Formula & Space group & System & Functional & Remark & Result & measured \\
\hline
CoPt & P4/nmm & on the lattice of RuPt & DFT-PBEsol & without LO-TO splitting & highest zone-center phonon frequency 199 cm-1 & - \\
CdZn$_2$O$_3$ & No. 157 & - & DFT-r2SCAN & - & density 6.117 g/cm³; mean distance to the nearest neighbour 1.997 Å; lattice constant a 5.801 Å; lattice constant c 5.424 Å; mean distance from the Cd site to its 4 nearest neighbours 2.172 Å & - \\
FeCo$_2$Ga$_4$ & No. 139 & - & DFT-r2SCAN & doubtful & volume 13.3 Å³/atom & - \\
SiS$_2$ & No. 72 & - & DFT-HSE06 & - & density 2.038 g/cm³; mean distance to the nearest neighbour 2.120 Å; lattice constant a 6.022 Å; lattice constant b 13.38 Å; lattice constant c 11.19 Å; mean distance from the S site to its 2 nearest neighbours 2.137 Å & SiS2 (orthorhombic, Ibam): density = 2.02 g/cm³ \\
Co$_2$CrTe$_4$ & No. 111 & - & rVV10 & not the ground state & density 6.190 g/cm³; mean distance to the nearest neighbour 2.506 Å; lattice constant a 5.490 Å; lattice constant c 6.054 Å; mean distance from the Te site to its 3 nearest neighbours 2.506 Å & - \\
SrMnCuP$_2$ & No. 119 & - & DFT-HSE06 & not the ground state; doubtful & lowest optical phonon at the zone centre (negative if imaginary) 97.23 cm⁻¹ & - \\
GaInAsSb & No. 156 & - & PET-OMat-S (machine-learned potential) & - & volume 29.9 Å³/atom & - \\
ZnSeF & No. 5 & +2.4% equibiaxial strain in (001) & DFT-HSE06 & - & calculated band gap 2.72 eV & - \\
Y2SiS & P4/mmm & - & PBEsol+SOC & - & density of states within about 0.2 eV of the Fermi level 0.203 states/eV per atom; mean Fermi velocity 5.567 10⁵ m/s & - \\
In$_5$AlAs$_6$ & No. 115 & - & TASK & - & mean electron effective mass 0.06 m_e & - \\
Tl$_2$PtBr$_5$Cl & No. 107 & - & DFT-r2SCAN & - & volume 30.0 Å³/atom & - \\
Fe$_2$Ni & No. 12 & - & MEAM (force field) & - & volume 11.7 Å³/atom & - \\
OsRuSe$_4$ & No. 14 & - & PET-OMAD-S (machine-learned potential) & - & bulk modulus 153 GPa & - \\
PdPt$_5$Ag$_2$ & No. 71 & under uniaxial strain of -0.8% in the [001] direction & DFT-PBEsol & - & lowest optical phonon at the zone centre (negative if imaginary) 82.97 cm⁻¹ & - \\
Co$_2$FeGa & No. 123 & - & PET-OMat-S (machine-learned potential) & - & formation energy -0.18 eV/atom & Co2FeGa (Fm-3m): formation enthalpy = -103 kJ/mol (give or take 0.027, at 298 K, by direct synthesis calorimetry) \\
GaAl$_5$P$_3$Sb$_3$ & No. 25 & - & DFT (LDA) & doubtful: it includes the strain energy of another functional's geometry & formation energy -0.33 eV/atom & - \\
Sn$_2$GeSi & No. 187 & - & DFT (LDA) & doubtful: the gap is so narrow that the bands may be crossed or inverted & calculated smallest direct gap 0.108 eV & - \\
CsNaMoCl$_6$ & No. 149 & -1.2% equibiaxial strain in (0001) & DFT-HSE06 & - & calculated band gap 1.52 eV & - \\
TiSiO$_4$ & No. 186 & - & DFT-PBEsol & - & mean electron effective mass 2.76 m_e & - \\
wakefieldite (YVO$_4$) & - & - & DFT-r2SCAN & - & elastic constant C44 49.98 GPa; highest zone-centre vibration of the computed cell 914.9 cm⁻¹; Poisson's ratio (Hill average) 0.332; longitudinal speed of sound in a polycrystal 7.075 km/s; transverse speed of sound in a polycrystal 3.552 km/s; elastic Debye temperature 500.1 K & C44 = 48.2 GPa (zircon, 300 K, ultrasonic); YVO4 (I41/amd): Poisson's ratio = 0.33 (single crystal, Nd-doped) \\
Rb$_3$K$_3$TeS$_2$Se$_3$ & No. 146 & - & DFT (LDA) & - & calculated band gap 0.61 eV & - \\
Mg2Ge2PAs3 & C2 & - & MACE-MPA-0+D3(BJ) (machine-learned potential) & - & bulk modulus 65 GPa & - \\
TaWNb2C4 & P3m1 & - & DFT-PBEsol & without LO-TO splitting & highest zone-center phonon frequency 715 cm-1 & - \\
Ta$_3$Co$_2$Cu & No. 164 & - & PET-OMat-S (machine-learned potential) & without LO-TO splitting & highest zone-center phonon frequency 229 cm-1 & - \\
Pd$_3$AgCu$_2$ & No. 164 & +3.6% [11$\bar{2}$0]/[0001] shear strain & PET-OMat-S (machine-learned potential) & - & energy relative to the unstrained cell 2.678 meV/atom; shear stress 1.604 GPa & - \\
anatase HfO$_2$ & No. 141 & at 3 GPa & DFT-PBEsol & - & calculated band gap 4.40 eV & HfO2 (monoclinic, P21/c) at ambient pressure: band gap = 5.7 eV \\
NaH$_3$N$_3$C$_3$O$_3$Cl & No. 160 & -0.75% equibiaxial strain in (0001) & DFT-PBEsol & - & volume 13.7 Å³/atom & - \\
InAlP2 & P3m1 & -1.5% uniaxial strain along [0001] & QSGW & - & calculated band gap 2.51 eV & Al0.5In0.5P (alloy, F-43m): smallest direct gap = 2.69 eV (film, 5 K) \\
FrGaTe2 & P63/mmc & - & DFT-PBEsol & - & lowest optical phonon at the zone centre (negative if imaginary) 22.73 cm⁻¹ & - \\
Cd$_3$Mg$_3$S$_2$Se$_4$ & No. 156 & - & PET-OMat-S (machine-learned potential) & - & volume 27.1 Å³/atom & - \\
InAl$_2$N$_3$ & No. 44 & +3.6% equibiaxial strain in (001) & DFT-r2SCAN & - & lattice constant a 3.327 Å; lattice constant b 10.07 Å; lattice constant c 4.379 Å; density 4.774 g/cm³; mean distance to the nearest neighbour 1.948 Å; shortest distance from Al to its first shell of neighbours 1.906 Å & - \\
FeIr$_3$ & No. 69 & - & PBEsol+DMFT & - & largest lasting moment of a d shell in the paramagnet 1.243 μB; largest instantaneous moment of a d shell 2.171 μB; mass enhancement of the quasiparticles 1.790 & - \\